With HSE03, we obtain for IrPd3 (I4/mmm) an electronic density of states near the Fermi level (within about 0.2 eV) of 0.974 states/eV per atom and an avg. Fermi velocity v_F of 3.655 10⁵ m/s. Calculations on rock-salt TiN (Fm-3m) (-2% biaxial strain in the (111) plane) with HSE06 hybrid DFT yield an electronic density of states near the Fermi level (within about 0.2 eV) of 0.311 states/eV per atom, an avg. Fermi velocity v_F of 9.370 10⁵ m/s, an E_strained − E_unstrained of 15.40 meV atom⁻¹ and an average in-plane stress (tensile positive) of -13.52 GPa. Calculations on NiCo₂Ta (P4/mmm) with r2SCAN-L yield an electronic density of states near the Fermi level (within about 0.2 eV) of 0.388 states/eV per atom, an avg. Fermi velocity v_F of 2.867 10⁵ m/s, a spin polarization near E_F of -82.13 % and a maximum spin magnetic moment on a single atom of 0.517 Bohr magnetons. With HSE06 hybrid DFT, we obtain for PtTaHfSe₆ (P3m1) an electronic density of states near the Fermi level (within about 0.2 eV) of 0.213 states/eV per atom. Calculations on AlZn₂PdLa (Imm2) with HSE06 hybrid DFT yield an electronic density of states near the Fermi level (within about 0.2 eV) of 0.598 states/eV per atom, a G_Hill of 24.99 GPa, an E_VRH of 67.80 GPa, a Poisson's ratio (Hill) of 0.357, a polycrystalline P-wave velocity of 4.106 km s⁻¹ and an aggregate shear-wave velocity V_S of 1.938 km s⁻¹. With GGA-PBEsol, we obtain for TaGe (I4₁md) an electronic density of states near the Fermi level (within about 0.2 eV) of 0.864 states/eV per atom and an avg. Fermi velocity v_F of 2.308 10⁵ m/s. With r2SCAN meta-GGA, we obtain for Ti2GeSi (Pmma) an electronic density of states near the Fermi level (within about 0.2 eV) of 0.364 states/eV per atom. With GGA-PBEsol, we obtain for Cu₃Sr₂Ge (R3̄m) an electronic density of states near the Fermi level (within about 0.2 eV) of 0.461 states/eV per atom, a G_Hill of 27.92 GPa, an E_VRH of 72.84 GPa, a second-order elastic constant C11 of 106.9 GPa, a second-order elastic constant C12 of 39.78 GPa and a second-order elastic constant C13 of 42.99 GPa. With GGA-PBEsol, we obtain for HgSbP (R3m) (in the HgAsP lattice) an electronic density of states near the Fermi level (within about 0.2 eV) of 0.321 states/eV per atom and an avg. Fermi velocity v_F of 4.692 10⁵ m/s. In the lab, Ba2ScRuO6 (Fm-3m) shows an ordered moment of 2.04 μB (for Ru, 3 K, neutron powder diffraction). Calculations on Ba2ScRuO6 (Fm-3m) with rev-vdW-DF2+SOC (remark: not the ground state) yield an electronic density of states near the Fermi level (within about 0.2 eV) of 0.298 states/eV per atom, a maximum spin magnetic moment on a single atom of 1.667 Bohr magnetons and a max. abs. orbital moment on a single atom of 0.033 Bohr magnetons. With r2SCAN meta-GGA, we obtain for Ni₂ReTi₃ (P4/mmm) ([100] axis strained uniaxially by +1.5%) an electronic density of states near the Fermi level (within about 0.2 eV) of 1.037 states/eV per atom, an E_strained − E_unstrained of 1.664 meV atom⁻¹ and a uniaxial normal stress (compression negative) of 2.614 GPa. With HISS, we obtain for VRuZr₂N₄ (P3m1) (in the Zr₂NbVN₄ lattice) an electronic density of states near the Fermi level (within about 0.2 eV) of 0.461 states/eV per atom.